First-principles data

We ran PBEsol on rhombohedral InAl3BP5 in R3m, #160 and found that its median energy of optical transitions is 4.518 eV.
We ran r2SCAN on C3H5NS2 in P-1 (at 6 GPa) and found that its electron band mass is 1.81 m0.
We ran r2SCAN on trigonal ordered PbHg1.5Zn0.5S3 in P3m1, #156 and found that its calculated minimum direct band gap is 0.900 eV.
When orthorhombic MoRu3Ni2 in Amm2, #38 (uniaxial [100] strain of -1%) is calculated with MACE-MPA-0 (machine-learned potential), the strain energy is 1.587 meV atom⁻¹ and the axial stress under uniaxial loading (tensile positive) is -3.827 GPa.
We ran HSE06 on Sr3Al2O6 in I4/mmm (+2.4% biaxial strain in the (100) plane, other dimensions held) and found that its calculated minimum direct band gap is 3.812 eV. Experimentally, unstrained Sr3Al2O6 (Pa-3) has a band gap of 6.3 eV.
We ran PBEsol on tetragonal Ti3Fe4 in I4/mmm, #139 (remark: doubtful) and found that its calculated band-gap energy is 0.00 eV.
When ε-TaN in P-62m, #189 ([1-100]–[11-20] shear strain: +1.2%) is calculated with PBEsol, the DOS near EF (about ±0.2 eV) is 0.099 states/eV per atom, the strain energy is 0.834 meV atom⁻¹ and the σ_shear is 1.981 GPa.
We ran HLE17 on Mg2CdZnTe4 in Cm (-0.5% uniaxial strain along [001]) and found that its electron band mass is 0.19 m0.
When Sr in Im-3m is calculated with r2SCAN, the V/N is 55.7 Å3/atom. Measurements on Sr (Fm-3m) find a volume of 56.32 Å³/atom (diffraction).
We ran GW (G₀W₀@HSE06) on hexagonal LiGeP in P6_3mc, #186 and found that its calculated band-gap energy is 1.04 eV.
When monoclinic LaY5As6 in C2/m, #12 (under biaxial strain of -2% in the (010) plane) is calculated with r2SCAN, the a is 7.070 Å, the b lattice parameter is 12.65 Å, the unit cell dimension c is 7.071 Å, the mass density is 5.753 g/cc, the average nearest-neighbor distance ⟨dNN⟩ is 2.876 Å and the minimum first-shell distance around As is 2.828 Å.
We ran SevenNet-l3i5 (machine-learned potential) on monoclinic LaY2Co4Sn2 in C2/m, #12 and found that its minimum optical phonon frequency ω_min at the Γ point (imaginary modes negative) is 72.22 cm-1.
We ran HSE06 on NbFe2Au8 in C2/m and found that its net magnetization is 0.55 μB/atom.
We ran PBEsol on monoclinic Ni4Ag3In3 in P2/m, #10 and found that its DOS near EF (about ±0.2 eV) is 0.564 states/eV per atom, its Voigt–Reuss–Hill shear modulus is 32.55 GPa, its isotropic Young's modulus in the Voigt–Reuss–Hill (VRH) scheme is 89.37 GPa, its Hill-averaged Poisson ratio is 0.373, its longitudinal wave speed cL in a polycrystal is 4.186 km s⁻¹ and its transverse acoustic velocity vT in polycrystalline form is 1.886 km s⁻¹.
We ran HSE06 on monoclinic MnRuBr6 in C2/m, #12 and found that its maximum local spin moment is 4.530 Bohr magnetons.
When C16H8Br2P2O2 in P21/c is calculated with HSE06+D3 (remark: doubtful: the cells may differ in a second way, such as a distortion that only some of them made, so their differences needn't come from the stated change), the mean first-shell distance ⟨R⟩ for the P site is 1.751 Å.